Calculations on HfNbO₆Pb₂ (space group P4mm) with PBEsol yield an atomic volume of 14 Å3/atom. With PBEsol, we obtain for ordered In₀.₅Sc₀.₅N (space group P-4m2) (+0.5% biaxial strain in the (001) plane) an atomic volume of 15 Å3/atom. Calculations on ZrTi2V2N5 (space group Immm) (-0.5% biaxial strain in the (001) plane) with SevenNet-l3i5 (machine-learned potential) yield an atomic volume of 10 Å3/atom. Calculations on ordered Ge₀.₅Si₀.₅S₂ (space group I-4) (+3.6% uniaxial strain along [110]) with RPBE yield an atomic volume of 27 Å3/atom. With rev-vdW-DF2, we obtain for PtSe₄W (space group P2/m) an atomic volume of 22 Å3/atom. Calculations on 2H-Se₂W with GFN1-xTB (tight binding) yield an atomic volume of 19 Å3/atom. Measurements on Se2W (P63/mmc) find a volume of 20.26 Å³/atom (diffraction). With PBE, we obtain for Al₂IrLi (space group Fm-3m) an atomic volume of 14 Å3/atom. Experimentally, Al2IrLi (Fm-3m) has a volume of 13.54 Å³/atom (diffraction). Calculations on zinc-blende GeC (space group F-43m) with PET-MAD-S 1.6+D3(BJ) (machine-learned potential) yield an atomic volume of 12 Å3/atom. Calculations on As₂GeS₂Te₂ (space group Cm) (at 4 GPa) with PBEsol yield an atomic volume of 23 Å3/atom. Calculations on Ta2Si3C5 (space group I-4m2) (+0.8% biaxial strain in the (001) plane) with PET-OMAD-S (machine-learned potential) yield an atomic volume of 12 Å3/atom. With PBE, we obtain for CoPtRuSi₆ (space group Cmmm) an atomic volume of 15 Å3/atom. With PBE, we obtain for CdCu₂HfO₄ (space group C2/m) (+1% biaxial strain in the (001) plane) an atomic volume of 15 Å3/atom. With rVV10, we obtain for CoPbH3 (space group Cmcm) an atomic volume of 12 Å3/atom. With rev-vdW-DF2, we obtain for ordered Ga₀.₅Al₀.₅Sb₀.₂₅As₀.₇₅ (space group P-4m2) an atomic volume of 25 Å3/atom. Calculations on ordered Sn₀.₂₅Ge₀.₇₅Te (space group C2/m) (-2.4% uniaxial strain along [100]) with MACE-MPA-0 (machine-learned potential) yield an atomic volume of 28 Å3/atom. With PBE, we obtain for CuAlCr4S8 (space group F-43m) (at 3 GPa) an atomic volume of 17 Å3/atom.